C24H56BiI9N4 (P-1); HSE06 (remark: doubtful: the cell may not be fully relaxed); a-axis lattice constant 8.773 Å; lattice constant c 14.54 Å [observed: a = 8.535, b = 10.204, c = 14.076 Å (290 K, X-ray diffraction, on the paper's own axes)]
LiNbRhAl (F-43m); MACE-MPA-0 (machine-learned potential); frequency of the lowest Γ-point optical mode (negative values denote imaginary frequencies) 188.9 cm^-1
SrLa4Mg (P4/mmm); PBEsol; volumetric mass density 5.258 g/cc; mean distance to the closest neighbouring atom 3.521 Å; a-axis lattice constant 3.730 Å; lattice constant c 15.15 Å; average distance from the La site to its 13 nearest neighbors 3.729 Å
In4Ir (Im-3m), keeping the FeIn4 lattice; TPSS; density of states within about 0.2 eV of the Fermi energy 0.748 states/eV per atom
InPt4Sc5 (P4/mmm); PBEsol; computed VBM–CBM gap 0.00 eV
Na2H11PO8 (Pmn2_1), under uniaxial strain of -1.5% in the [100] direction; rVV10; frequency of the lowest Γ-point optical mode (negative values denote imaginary frequencies) 54.41 cm^-1
SnPdSe4 (P2_1/c); rVV10; frequency of the lowest Γ-point optical mode (negative values denote imaginary frequencies) 30.51 cm^-1
IrCrTe (Cmcm); optB88-vdW; density of states within about 0.2 eV of the Fermi energy 0.398 states/eV per atom
ordered PbSe0.5Te0.5 (Fd-3m); HSEsol (remark: doubtful: it includes the strain energy of another functional's geometry); ΔE vs. Imma order -13.88 meV/atom
AlKSiO4 (I-4), -1% (001) biaxial strain; PET-MAD-S 1.6 (machine-learned potential); atomic volume 15.1 Å³ per atom [observed: unstrained AlKSiO4 (P63): volume 14.32 Å³/atom (diffraction)]
TiCaP2O8 (C2/m), +2.4% (100) biaxial strain; GLLB-SC; computed VBM–CBM gap 4.50 eV
Sn3In2Mg3 (Immm); PET-OMAD-S (machine-learned potential) (remark: without LO-TO splitting); highest optical phonon frequency at Γ 198 cm^-1